Simulation summary

Experimentally, unstrained RuSc (Pm-3m) has a volume of 16.43 Å³/atom (diffraction). We ran DFT (PBE) on B2 RuSc ([001] axis strained uniaxially by -1.2%) and found that its volume per atom is 16.4 Å³/atom.
We ran DFT (r2SCAN) on NiBa₂SbO₆ (Fm3̄m, No. 225) and found that its magnetization M is 0.29 μB/atom.
When a sheet of MoSe₂ is calculated with DFT (PBEsol) (remark: without LO-TO splitting), the maximum zone-center phonon frequency (no LO-TO splitting) is 356 cm-1.
When Co3NiGe4 (R3) is calculated with DFT (PBE) (remark: doubtful: the k-mesh, or the interpolation on it, may be too coarse), the mean density of states in a window of roughly ±0.2 eV centred on E_F is 0.436 states/eV per atom.
We ran DFT (PBEsol) on SnGeSi (C2/m, No. 12) and found that its volume per atom is 25.3 Å³/atom.
In the lab, Ga3Sc (Pm-3m) shows a volume of 17.17 Å³/atom (diffraction). We ran PET-OMat-S (machine-learned potential) on AuCu3-type Ga₃Sc and found that its volume per atom is 17.5 Å³/atom.
As measured, unstrained PbTaSe2 (P-6m2) has a volume of 23.96 Å³/atom (diffraction). When PbTaSe₂ (P6̄m2, No. 187) ([112̄0] axis strained uniaxially by -2%) is calculated with DFT-LDA, the volume per atom is 22.9 Å³/atom.
Experimentally, VSe (P63/mmc) has a volume of 16.59 Å³/atom (diffraction). When VSe (Cmcm, No. 63) is calculated with DFT (PBEsol), the volume per atom is 16.7 Å³/atom.
We ran DFT (PBE) on CrCd₂O₄ (I4/mmm, No. 139) and found that its volume per atom is 11.9 Å³/atom.
We ran WC on Pb₃S₂Se (I4/mmm, No. 139) (+0.8% (001) biaxial strain) and found that its directional harmonic mean hole mass ⟨1/m_h*⟩⁻¹ is 0.141 m_0.
When a sheet of Ge₂SeTe is calculated with rev-vdW-DF2, the conduction band minimum below the vacuum level is 3.86 eV.
When NbNCl (Pmn21) is calculated with r2SCAN+D3(BJ), the volume per atom is 18.6 Å³/atom.
When HgMgS₂ (R3m, No. 160) is calculated with DFT-LDA, the bulk modulus B_0 is 61 GPa.
When Mg4ZnO5 (R-3m) (-0.5% uniaxial strain along [0001]) is calculated with rigid-ion Morse (force field), the ΔE vs. the undeformed cell is 0.189 meV/atom and the applied uniaxial stress (σ > 0 for tension) is -1.314 GPa.
We ran optB88-vdW on weberite-type TaY₃O₇ (C222₁, No. 20) ([010] axis strained uniaxially by -1%) and found that its calculated energy band gap is 3.62 eV.
We ran GFN1-xTB (tight binding) on Si5C4Sn (R3m) (at 5 GPa) and found that its mean density of states in a window of roughly ±0.2 eV centred on E_F is 0.329 states/eV per atom.
We ran DFT (r2SCAN) on Ti₂TaBa₃O₉ (P4/mmm, No. 123) ([100], [001] shear strain component = +1.12%) and found that its ΔE vs. the undeformed cell is 0.586 meV/atom and its shear component of the stress tensor is 1.259 GPa.
When a sheet of NiBr₂ (+1% in-plane uniaxial strain perpendicular to the shortest lattice vector) is calculated with DFT (PBE), the VBM depth below vacuum is 5.85 eV.
When EuOs4Sb12 (Im-3) is calculated with DFT (PBE), the mean density of states in a window of roughly ±0.4 eV centred on E_F is 0.567 states/eV per atom, the spin polarization P close to the Fermi level is 27.67 % and the maximum local spin moment is 6.806 Bohr magnetons.
When SnZnO₂ (Pm, No. 6) (at 16 GPa) is calculated with DFT (PBEsol), the volume per atom is 12.7 Å³/atom.
We ran DFT (r2SCAN) on Sn₄CuAu₂Co (P2/m, No. 10) ([001] axis strained uniaxially by +0.75%) and found that its unit cell dimension a is 5.293 Å, its b is 4.159 Å, its cell length c is 7.248 Å, its mass density is 10.32 g/cm^3, its avg. NN distance r_NN is 2.629 Å and its shortest Co–X distance (X in the first shell) is 2.615 Å.
In experiments on SiC (P63mc), the band gap is 3.0 eV (6H, 300 K). We ran WC on 6H-SiC (P63mc) (started as P63mc) and found that its calculated energy band gap is 1.94 eV.
We ran DFT (PBE) on Ta₂O₅ (Pmm2, No. 25) (+3% (100) biaxial strain) (remark: doubtful) and found that its directional harmonic mean hole mass ⟨1/m_h*⟩⁻¹ is 2.104 m_0.
We ran DFT (PBEsol) on AlCoFe₂ (P4/mmm, No. 123) ([110], [001] shear strain component = +1.5%) and found that its mean density of states in a window of roughly ±0.2 eV centred on E_F is 0.937 states/eV per atom, its mean magnitude of the group velocity on the Fermi surface is 2.418 10⁵ m/s, its spin polarization P close to the Fermi level is -60.08 %, its maximum local spin moment is 1.942 Bohr magnetons, its ΔE vs. the undeformed cell is 1.084 meV/atom and its shear component of the stress tensor is 2.049 GPa.